- CrF₃ (space group R3̄c), opposite spins on successive (0001) layers: GGA-PBEsol theoretical band-gap energy 1.65 eV
- Ni₄In₅Ga₃ (space group P4̄3m): GGA-PBEsol theoretical band-gap energy 0.00 eV
- ZnIn₂Se₄ (space group I4̄): PBE0@PBE theoretical band-gap energy 2.38 eV [measured: band gap = 1.82 eV]
- GaAl₄As₅ (space group R3m), [0001] axis strained uniaxially by +2.4%: PBE+D3(BJ) theoretical band-gap energy 1.19 eV
- Ta3Nb5N8 (space group P3m1), -1.6% biaxial strain in the (0001) plane: GGA-PBE theoretical band-gap energy 0.00 eV
- AlBAs₂ (space group P4̄m2): GW (G0W0 from PBE) theoretical band-gap energy 1.28 eV
- In2GaAlS6 (space group P-6m2): HSE06@PBE theoretical band-gap energy 1.02 eV
- PtNi3Ge2Si2 (space group Pm), -4.5% uniaxial strain along [001]: GGA-PBE theoretical band-gap energy 0.00 eV
- NaMoS₃ (space group Pm3̄m): GGA-PBEsol theoretical band-gap energy 0.00 eV
- HfNbSe4, sheet, +0.5% uniaxial strain in its plane, at right angles to a shortest lattice vector: GGA-PBEsol theoretical band-gap energy 0.00 eV
- NaCrWS₄ (space group P2/m): GGA-PBE theoretical band-gap energy 0.00 eV
- GaS, 2D form: HSE theoretical band-gap energy 3.30 eV
- Hg₂SSe (space group R3̄m): rVV10 theoretical band-gap energy 0.00 eV
- ScGe₂SbSe₅ (space group P3m1): rev-vdW-DF2 theoretical band-gap energy 0.60 eV
- Bi₂AlFeO₆ (space group R3): HSEsol (remark: not the ground state) theoretical band-gap energy 3.16 eV
- In3GaP4 (space group Cm), +1% uniaxial strain along [001], other dimensions held: DFT-LDA theoretical band-gap energy 0.37 eV [measured: In0.75Ga0.25P (P63mc): band gap = 1.6 eV (nanostructure, 10 K, photoluminescence assigned to band-to-band emission)]
- Ge₃Br₂I₄ (space group P3̄m1), (0001)-plane biaxial strain: +1%: HSE06@PBE theoretical band-gap energy 1.86 eV
- ZnN₂O₆ (space group Pa3̄): AM05 theoretical band-gap energy 3.42 eV
- GeTe, 2D form: HSE theoretical band-gap energy 1.16 eV
- Pb₂SbBr (space group P3m1), constrained to the Pb₂SbI lattice: r²SCAN theoretical band-gap energy 0.68 eV
- ZnV2O6 (space group C2): DFT-LDA (remark: doubtful: this method may have relaxed the cell to another structure than the given one) theoretical band-gap energy 2.40 eV [measured: ZnV2O6 (C2/m): band gap = 2.09 eV (powder, diffuse reflectance)]
- HfSSe (space group P3m1): r²SCAN theoretical band-gap energy 0.92 eV
- AlBN₂ (space group P6̄m2): optB88-vdW theoretical band-gap energy 2.95 eV
- Ga₂PBr (space group R3m): PBE0@PBE theoretical band-gap energy 2.51 eV